Simulation summary

| formula | system | theory | volume [Å3/atom] | observed |
|---|---|---|---|---|
| cubic perovskite strontium stannate | uniaxially strained by +1% along [001] | PBE | 14.0 | unstrained SrSnO3 (Pnma): volume = 13.07 Å³/atom (diffraction) |